With a learned potential, on slabs that it relaxed and DFT didn't, we obtain for V4O in P4/nmm a weighted surface energy ⟨γ⟩ from the Wulff construction (slabs optimised with an ML potential, not with DFT) of 1.96 J/m2, a percentage area of the dominant form in the equilibrium habit, from slabs optimised with a machine-learned interatomic potential and not DFT of 49 %, a Wulff shape flatness (MLIP-relaxed slabs, no DFT relaxation) of 1.89, an elongation of the equilibrium crystal shape from slabs relaxed with a machine-learned potential rather than DFT of 1 and an ECS sphericity from MLFF-relaxed slabs without DFT relaxation of 0.83.
With r²SCAN, we obtain for ReFeIr2 intermetallic in P4/mmm, no. 123 a total magnetic moment per atom of 0.0 μB per atom.
Calculations on RuW5N6 in I4/mmm with r²SCAN yield a total magnetic moment per atom of 0.0 μB per atom.
With r²SCAN, we obtain for Zr3Al8C8S2 in P-3m1 a density of 3.81 g/cm³, an E_coh of 5.99 eV atom⁻¹ and a density of states at the Fermi energy of 0.124 per eV per atom.
With HSE06, we obtain for Mg6AsPN2 in I-42m, no. 121 a calculated direct band gap of 2.27 eV and a calculated band gap with SOC of 2.23 eV.
With r²SCAN, we obtain for Ba2Ti3NbAs4O2 in Cmmm, no. 65 a volume of 20 Å³/atom.
Calculations on the (101) facet of YZrRe2Os2 intermetallic in Cmc21, no. 36 with r²SCAN yield a surface energy σ of 2.7 J/m2.
Calculations on V2(OH)2C in C2/m, no. 12 with r2SCAN+D4 yield a volume of 8 Å³/atom.
With r2SCAN+rVV10, we obtain for the scandium hafnium selenide Sc2HfSe5 in C2/m, no. 12 a formation energy from the elements of -1.8 eV atom⁻¹.
With r²SCAN, we obtain for KCuZrTeSe2 in Pnma a formation energy from the elements of -1.2 eV atom⁻¹.
Calculations on the (114) surface of CdF2·2H2O in I-4m2 with r2SCAN+rVV10 (remark: perhaps lowered by a distortion) yield a surface energy σ of 0.4 J/m2.
Calculations on K2C2O4 in Pbam with derived from HSE06, and from the study of self-trapping (r2SCAN+rVV10, with the carrier's self-interaction removed), with any spin-orbit correction yield a calculated band gap (including any spin-orbit correction) minus the self-trapped hole level depth of 1.24 eV.
With an estimate of Ce³⁺'s light (PBEsol ΔSCF and a learned potential's force constants), we obtain for BaSrLaAlO5 in Pbcm an estimated Stokes shift of the Ce³⁺ emission of 0.27 eV and an estimated FWHM of each of the two Ce³⁺ emission bands at room temperature of 213 meV.
Calculations on LiOH·H2O in Pm, no. 6 with HSE06 yield a calculated direct band gap of 6.82 eV.
Calculations on RbCuGaAlS4 in C2/c, no. 15 with r²SCAN yield an incompressibility of 46 GPa.
Calculations on Zr3InC2Sb in R3m, no. 160 with r²SCAN yield a total magnetic moment per atom of 0.0 μB per atom.